Simulation summary

Calculations on LaZnSbO (R-3m) with HSE06 yield a calculated bandgap energy of 0.88 eV.
Calculations on CsKNa2Li12Si4O16 (I4/m, #87) with DD-r2SCANH with spin-orbit coupling yield a calculated bandgap energy of 9.06 eV.
Calculations on tantalum aluminum carbide (Ta3Al2C2) (R-3m, #166) with r2SCAN yield a calculated bandgap energy of 0.00 eV.
Calculations on gallium tin iridium oxide (Ga15Sn8IrO40) (Pm, #6) with r2SCANh yield a calculated bandgap energy of 1.54 eV.
Calculations on Cr2Zr2SiO12 (C2/c) with HSE06 yield a calculated bandgap energy of 3.12 eV.
Calculations on bismuth titanium oxide (Bi2TiO5) (Cmc2_1, #36) with HSE06 yield a calculated bandgap energy of 3.88 eV.
With r2SCAN, we obtain for hafnium zirconium tantalum nitride (HfZrTa2N6) (Amm2, #38) a calculated bandgap energy of 0.00 eV.
Calculations on lithium thallium indium selenide (LiTlIn2Se4) (R-3m, #166) with HSE06 yield a calculated bandgap energy of 0.98 eV.
Calculations on RaSi3O7 (P2_1, #4) with HSE06 yield a calculated bandgap energy of 6.38 eV.
With HSE06, we obtain for LiMgZn2GaO5 (C2, #5) a calculated bandgap energy of 3.87 eV.
With HSE06, we obtain for CuInMo3O8 (P63mc) a calculated bandgap energy of 1.82 eV.
Calculations on calcium beryllium nitride (CaBe2N2) (P4/mbm, #127) with r2SCAN yield a calculated bandgap energy of 1.29 eV.
With r2SCAN+rVV10, we obtain for strontium calcium germanide (SrCaGe) (Pnma, #62) a calculated bandgap energy of 0.71 eV.
Calculations on vanadium tungsten oxide (V2W2O11) (R-3m, #166) with DD-r2SCANH with spin-orbit coupling yield a calculated bandgap energy of 2.92 eV.
Calculations on titanium platinum antimonide (Ti3Pt4Sb4) (I-42m, #121) with HSE06 yield a calculated bandgap energy of 1.44 eV.
Calculations on La2InGe2 (P4/mbm) with r2SCAN yield a calculated bandgap energy of 0.00 eV.
Calculations on Pb4SiS5 (P1, #1) with G0W0 with spin-orbit coupling yield a calculated bandgap energy of 1.21 eV.
Calculations on sodium aluminum telluride (NaAlTe2) (I4/mcm, #140) with HSE06 yield a calculated bandgap energy of 2.06 eV.
With HSE06, we obtain for thorium tin oxide (ThSn2O6) (C2/m, #12) a calculated bandgap energy of 4.56 eV.
Calculations on BaAg2SiS4 (I-42m, #121) with DD-r2SCANH with spin-orbit coupling yield a calculated bandgap energy of 2.56 eV. Experimentally, it has a band gap of 2.2 eV (tetragonal).
With HSE06, we obtain for tetragonal strontium carbide a calculated bandgap energy of 2.95 eV.
Calculations on Pr3SmPd2Sn2O14 (Pmm2, #25) with r2SCAN (remark: 4f levels left out) yield a calculated bandgap energy of 1.34 eV.
Calculations on Tl2GeO3 (P21/c) with DD-r2SCANH with spin-orbit coupling yield a calculated bandgap energy of 3.88 eV.
Calculations on potassium metasilicate (Cmce, #64) with HSE06 yield a calculated bandgap energy of 6.09 eV.
Calculations on aluminum tin oxide (Al2SnO5) (Cmcm, #63) with HSE06 yield a calculated bandgap energy of 5.10 eV.
Calculations on BaCeO3 (Pnma) with HSE06 yield a calculated bandgap energy of 4.13 eV. Experimentally, BaCeO3 (Pnma) has an optical gap of 4.1 eV (at an unstated temperature, by optical absorption spectroscopy).
With r2SCANh, we obtain for Zn2InTi2TaO10 (Pbcm, #57) a calculated bandgap energy of 3.63 eV.
With r2SCAN, we obtain for titanium tungsten nitride (Ti2W3N6) (P6_3/mcm, #193) (spin-paired calculation) a calculated bandgap energy of 0.00 eV.
Calculations on RuSeS (Pmn2_1, #31) with HSE06 yield a calculated bandgap energy of 1.53 eV.
Calculations on hafnium tin oxide (Hf3SnO8) (P2, #3) with HSE06 yield a calculated bandgap energy of 5.51 eV.
Calculations on SrFe7Sc15InS32 (R3m, #160) with r2SCAN yield a calculated bandgap energy of 0.30 eV.
Calculations on titanium tantalum iridium carbide (Ti5Ta2Ir2C6) (R-3m, #166) with r2SCAN yield a calculated bandgap energy of 0.00 eV.